- BaCu2O3 [Cmmm]: DFT (PBEsol) lattice constant a 3.965 Å, lattice constant b 11.52 Å, lattice constant c 3.848 Å, density 5.904 g/cm³, mean distance to the nearest neighbour 2.022 Å
- orthorhombic Ge₃C [Imm2]: DFT-LDA density of states within about 0.2 eV of the Fermi level 0.087 states/eV per atom
- rhombohedral VHfCN [R3m], -0.75% uniaxial strain along [1-100]: DFT (PBEsol) density of states within about 0.2 eV of the Fermi level 0.432 states/eV per atom, mean Fermi velocity 4.135 10⁵ m/s, energy relative to the unstrained cell 0.836 meV/atom, uniaxial stress, positive in tension -3.459 GPa
- triclinic C₃H₅N₉ [P1̄], at 4.5 GPa: rVV10 theoretical band gap 2.8 eV
- Pd2CuGa [P4/mmm], +0.8% biaxial strain in the (001) plane: PET-OMat-S (machine-learned potential) energy relative to the unstrained cell 0.782 meV/atom, mean in-plane stress, positive in tension 1.073 GPa
- cubic ordered ZrSi₀.₅Ge₀.₅ [Fm3̄m], at 12 GPa: PET-MAD-S 1.6 (machine-learned potential) volume 17 Å³ per atom
- orthorhombic Pd₂Fe₃Co₂ [Imm2]: HSE06 hybrid DFT density of states within about 0.2 eV of the Fermi level 0.331 states/eV per atom, spin polarisation near the Fermi level -37.58 %, largest spin moment on one atom 3.409 μB
- Cu3AgTiTe4 [I222], -2.4% biaxial strain in the (001) plane: r2SCAN meta-GGA volume 24 Å³ per atom
- Cu2HgSiS3Se [Cm]: DFT (PBEsol) formation energy -0.4 eV per atom
- Au2AlGaSSe3 [P1], on the lattice of Ag2AlGaSSe3: HSE06 hybrid DFT theoretical smallest direct gap 2.557 eV
- W2Mo2Ni [P1]: r2SCAN meta-GGA longest distance from W to its first shell of neighbours 3.203 Å
- Ca5Au2 [C2/c], -2.4% uniaxial strain along [010]: DFT (PBEsol) volume 30 Å³ per atom; vs experimental value: unstrained Ca5Au2 (C2/c): volume = 31.50 Å³/atom (diffraction)
- tetragonal Ba₃Tb₂O₅Cl₂ [I4/mmm], +2.4% biaxial strain in the (110) plane, other dimensions held: HSE06 hybrid DFT (remark: doubtful: the k-points may have missed a band edge, or a crossing of bands) theoretical band gap 3.8 eV
- tetragonal Hf₄Ru₅Zn [P4/mmm], at 5 GPa: PET-MAD-S 1.6 (machine-learned potential) volume 16 Å³ per atom
- cubic TaB₁₂ [Fm3̄m]: DFT (PBEsol) bulk modulus 251 GPa
- tetragonal Ti₃Fe₂Pt [P4/mmm]: r2SCAN meta-GGA volume 14 Å³ per atom